Simulation summary

| crystal | symmetry | case | theory | remark | result | measured |
|---|---|---|---|---|---|---|
| GeSn<sub>2</sub>S<sub>4</sub>Se<sub>2</sub> | C2/m, #12 | - | HSE06+D3 | - | mean distance from the Ge site to its 6 nearest neighbours 2.510 Å | - |
| Sr<sub>2</sub>Pb<sub>4</sub>O<sub>4</sub>BrCl<sub>3</sub> | P1, #1 | -1% biaxial strain parallel to (001) | rev-vdW-DF2 | - | volume 24.3 Å³ per atom | - |
| Ag<sub>2</sub>SbGaSe<sub>4</sub> | Ama2, #40 | - | MACE-MPA-0 (machine-learned potential) | - | volume 28.8 Å³ per atom | - |
| Fe<sub>3</sub>Ni | Cmmm, #65 | - | rMS-RPBEl | - | density of states within about 0.2 eV of the Fermi level 0.859 states/eV per atom; mean Fermi velocity 3.421 10⁵ m/s; spin polarisation near the Fermi level -28.79 %; largest spin moment on one atom 2.563 μB | - |
| Li<sub>4</sub>Ag<sub>3</sub> | I4/mmm, #139 | - | PET-OMAD-S (machine-learned potential) | without LO-TO splitting | highest zone-center phonon frequency 384 cm⁻¹ | - |
| La<sub>4</sub>Pb<sub>3</sub> | R-3, #148 | - | PBEsol | - | elastic constant C33 52.73 GPa; elastic constant C44 27.40 GPa; Poisson's ratio (Hill average) 0.313; longitudinal speed of sound in a polycrystal 2.892 km/s; transverse speed of sound in a polycrystal 1.509 km/s; elastic Debye temperature 156.8 K | - |
| V<sub>3</sub>Fe<sub>4</sub> | I4/mmm, #139 | +1% biaxial strain parallel to (001) | r²SCAN | doubtful | net magnetic moment 0.90 μB per atom | - |
| Be<sub>2</sub>CuGaTe<sub>4</sub> | I-42m, #121 | - | PBEsol | - | calculated smallest direct gap 1.365 eV | - |
| MnFe<sub>6</sub>Ge | P-6m2, #187 | - | r²SCAN | - | lattice constant a 5.245 Å; lattice constant c 4.267 Å; density 7.558 g/cm³; mean distance to the nearest neighbour 2.518 Å; shortest distance from Mn to its first shell of neighbours 2.624 Å; longest distance from Mn to its first shell of neighbours 2.663 Å | - |
| Sb<sub>4</sub>Te<sub>3</sub> | R-3m, #166 | -1.5% biaxial strain parallel to (0001) | SevenNet-l3i5+D3(BJ) (machine-learned potential) | - | volume 30.7 Å³ per atom | unstrained Sb4Te3 (R-3m): volume 31.50 Å³/atom (293 K, diffraction) |
| InSe | - | freestanding sheet | LDA | - | mean in-plane Young's modulus of the sheet 53.01 N/m | - |
| Ba<sub>2</sub>IrPdIn<sub>4</sub> | Amm2, #38 | - | PET-OMat-S (machine-learned potential) | - | formation energy -0.47 eV per atom | - |
| Ni<sub>3</sub>Sn<sub>4</sub> | C2/m, #12 | -2.4% [100] uniaxial strain | PBEsol | - | volume 17.3 Å³ per atom | unstrained Ni3Sn4 (C2/m): volume 17.86 Å³/atom (diffraction) |
| Sn<sub>5</sub>SSe<sub>3</sub>Te | I4mm, #107 | +2% [001] uniaxial strain | PET-OMAD-S (machine-learned potential) | - | volume 27.4 Å³ per atom | - |
| C<sub>4</sub>N<sub>5</sub>S<sub>3</sub> | P-1, #2 | +2% [010] uniaxial strain | HSE12 | - | calculated band gap 0.00 eV | - |
| BaCu<sub>2</sub>TiS<sub>4</sub> | I222, #23 | under 1.5 GPa | HSE06 | - | mean electron effective mass 0.94 electron masses | - |